Formula & Space group & Functional & Remark & Result & expt. \\
\hline
BaIrIn4 & Pmma & DFT (r2SCAN) & - & V/N 26 Å³ per atom & volume 25.03 Å³/atom (273 K, diffraction) \\
La2Th & P-3m1, trigonal & r2SCAN+rVV10 & - & formation energy from the elements 0.0 eV/atom & - \\
Ca3IrO6 & R-3 & DFT (r2SCAN) & - & calculated band gap 1.0 eV & - \\
Mn11As2O16 & C2/m, monoclinic & r2SCAN+U & - & total magnetic moment per atom 0.2 μB per atom & - \\
Si & C2/m, monoclinic & DFT (r2SCAN) & - & mass per unit volume 2.32 g/cm³; signed distance to the hull of all other phases (positive above) 89 meV atom⁻¹; cohesion energy 4.58 eV/atom & Si (Fd-3m): cohesive energy 4.68 eV per atom (sublimation energy); Si (α): density 2.33 g/cm³ (298 K) \\
Cs3Sc6O4N4 & P21/m, monoclinic & r2SCAN+rVV10 & - & formation energy from the elements -2.4 eV/atom & - \\
Cd2Ti4N3 & P63mc & DFT (r2SCAN) & - & mass per unit volume 6.65 g/cm³; signed distance to the hull of all other phases (positive above) 13 meV atom⁻¹; cohesion energy 5.28 eV/atom; electronic DOS g(EF) 0.50 per eV per atom & - \\
Sr12Al14O32Te & I-4, tetragonal & DFT (r2SCAN) & - & total magnetic moment per atom 0.0 μB per atom & - \\
GdCuHg2Cd12S16 & I-42m & r2SCAN+rVV10 & the magnetic order is undecided & total magnetic moment per atom 0.2 μB per atom & - \\
TlLa11Nb4O28 & P1 & hybrid DFT (HSE06) & - & calculated electronic band gap Eg with SOC included 4.40 eV; mass per unit volume 6.45 g/cm³; signed distance to the hull of all other phases (positive above) 6 meV atom⁻¹ & - \\
Nb7ReB8O32 & I-42m, tetragonal & r2SCANh & - & formation energy from the elements -2.7 eV/atom & - \\
Zn4TiGe2SiN8 & P1, triclinic & hybrid DFT (HSE06) & - & calculated direct band gap 4.09 eV & - \\